Q: What does DFT-LDA give for NbNCl [Pmn21] (remark: doubtful: it includes the strain energy of another functional's geometry)?
A: The energy of formation is -1.2 eV per atom.

Task: estimate the GGA-PBE result for WN [P63/mmc] (-3% (0001) biaxial strain).
Answer: volume 10 Å³ per atom
As measured, unstrained WN (P-6m2) has a volume of 10.23 Å³/atom (diffraction).

Task: estimate the mBJ result for ordered Cd0.2Hg0.4Zn0.4S [Imm2] (+0.75% (010) biaxial strain).
Answer: hole mass (harmonic mean over directions) 0.536 m_e

Task: estimate the GGA-PBEsol result for InAlO3 [P63/mmc] (-0.5% (0001) biaxial strain).
Answer: volume 11 Å³ per atom